{"compound": "BAs", "space_group": "P42/mnm, #136", "method": "r²SCAN", "V/N [Å³/atom]": 14.4, "expt.": "BAs (F-43m): volume = 13.63 Å³/atom (diffraction)"}
{"compound": "Ba4Hf2C2O7", "space_group": "Pmma, #51", "method": "r²SCAN", "V/N [Å³/atom]": 17.8}
{"compound": "rock-salt CdTe", "space_group": "Fm-3m", "method": "r2SCAN+rVV10", "V/N [Å³/atom]": 27.7, "expt.": "CdTe (F-43m): volume = 34.01 Å³/atom (diffraction)"}
{"compound": "Mn2Co3Si", "space_group": "Cmmm, #65", "method": "r²SCAN", "V/N [Å³/atom]": 11.2}
{"compound": "NiAs-type BaO", "space_group": "P63/mmc", "method": "r2SCAN+rVV10", "V/N [Å³/atom]": 20.8}
{"compound": "BaBi2Te2O12", "space_group": "P-3, #147", "method": "r2SCAN+rVV10", "V/N [Å³/atom]": 15.4}
{"compound": "Hf2Zr4AgHg", "space_group": "Pmmm", "method": "r2SCAN+rVV10", "V/N [Å³/atom]": 21.0}
{"compound": "cubic Laves phase CaAl2", "method": "r²SCAN", "V/N [Å³/atom]": 21.2, "expt.": "volume = 21.49 Å³/atom (diffraction)"}
{"compound": "Nb4MoO13", "space_group": "Pm, #6", "method": "r²SCAN", "V/N [Å³/atom]": 14.2}
{"compound": "IrSiAsP", "space_group": "P21/c, #14", "method": "r²SCAN", "V/N [Å³/atom]": 16.9}
{"compound": "NaLaSe2", "space_group": "I41/amd, #141", "method": "r2SCAN+rVV10", "V/N [Å³/atom]": 28.0}
{"compound": "Hf2RhPdSnAs", "space_group": "R3m, #160", "method": "r²SCAN", "V/N [Å³/atom]": 19.8}
{"compound": "La5Cu3Ga2Si3BrF", "space_group": "R3m", "method": "r2SCAN+rVV10", "V/N [Å³/atom]": 22.6}
{"compound": "Ni7Pd3Au2", "space_group": "P-1, #2", "method": "r²SCAN", "V/N [Å³/atom]": 13.1}
{"compound": "PrBr2Cl", "space_group": "P21/m, #11", "method": "r2SCAN+rVV10", "V/N [Å³/atom]": 28.5}
{"compound": "Cu2ZnSiTe4", "space_group": "Pmn21, #31", "method": "HSE06", "V/N [Å³/atom]": 26.9}
{"compound": "ZrRh2Bi", "space_group": "I4/mmm, #139", "method": "PBEsol", "V/N [Å³/atom]": 17.5}
{"compound": "Zr6AuBi2", "space_group": "P-62m", "method": "r2SCAN+rVV10", "V/N [Å³/atom]": 22.9}
{"compound": "ScMg4Rh4Ga", "space_group": "R-3m, #166", "method": "r²SCAN", "V/N [Å³/atom]": 15.5}
{"compound": "Zr8Pb3C7", "space_group": "P-6m2", "method": "r²SCAN", "V/N [Å³/atom]": 16.3}
{"compound": "Te2SO7", "space_group": "Pmn21, #31", "method": "r2SCAN+rVV10", "V/N [Å³/atom]": 14.2, "expt.": "volume = 14.33 Å³/atom (diffraction)"}
{"compound": "BeAu2O4", "space_group": "Fddd", "method": "r2SCAN+rVV10", "V/N [Å³/atom]": 11.2}
{"compound": "Cs24Sn7As2Te22Se", "space_group": "P1", "system": "no spin", "method": "HSEsol", "V/N [Å³/atom]": 45.1}
{"compound": "Na2Li2Mg2Sn6B9N9Se16", "space_group": "P-6m2, #187", "method": "HSEsol", "V/N [Å³/atom]": 19.0}